Calculated properties

Formula & Symmetry & System & Theory & Remark & Result & experiment \\
\hline
L21 Co$_{2}$MnGa & - & -1% equibiaxial strain in (111) & HSE06 hybrid DFT & - & calculated band gap 0.00 eV & unstrained Co2MnGa (L2_1 full Heusler, Fm-3m): band gap 0 eV (metallic, no gap) \\
ZnTe & #216 & strained +3% in shear between [001] and [110] & SCAN+rVV10 & - & energy relative to the unstrained cell 2.397 meV/atom; shear stress 0.920 GPa & - \\
Ta$_{3}$W$_{2}$Ru & #123 & - & SevenNet-l3i5 (machine-learned potential) & - & lowest optical phonon at the zone centre (negative if imaginary) 49.01 cm⁻¹ & - \\
Li$_{4}$IClBr$_{2}$ & #82 & - & DFT (PBEsol) & doubtful & hole mass (harmonic mean over directions) 1.805 m_e & - \\
Ta$_{2}$NbW$_{3}$C$_{3}$ & #156 & - & DFT (PBEsol) & - & volume 12.9 Å³/atom & - \\
Sn2Pb3Si3 & Cmm2 & +0.5% biaxial strain in the (001) plane & r2SCAN meta-GGA & - & volume 31.1 Å³/atom & - \\
Lu3HfPd4 & Cm & +1.6% uniaxial strain along [001] & DFT (PBEsol) & - & density of states within about 0.2 eV of the Fermi level 0.585 states/eV per atom; energy relative to the unstrained cell 1.519 meV/atom; uniaxial stress, positive in tension 1.443 GPa & - \\
Ag$_{2}$Zn$_{2}$AlGaTe$_{6}$ & #1 & - & r²SCAN50 & - & calculated smallest direct gap 3.578 eV & - \\
MgGeN$_{2}$ & #122 & -3.6% biaxial (110) strain at constant perpendicular cell length & PET-OMat-S (machine-learned potential) & - & energy relative to the unstrained cell 34.95 meV/atom; mean in-plane stress, positive in tension -13.74 GPa & - \\
ZrZn$_{5}$Ga & #123 & - & DFT (PBEsol) & without LO-TO splitting & highest zone-center phonon frequency 222 cm-1 & - \\
VS$_{2}$ & #160 & - & r²SCAN+D3(BJ) & - & lowest optical phonon at the zone centre (negative if imaginary) 216.8 cm⁻¹ & - \\
NbPdAl & #107 & - & HSE06 hybrid DFT & doubtful: it includes the strain energy of another functional's geometry & formation energy -0.70 eV/atom & - \\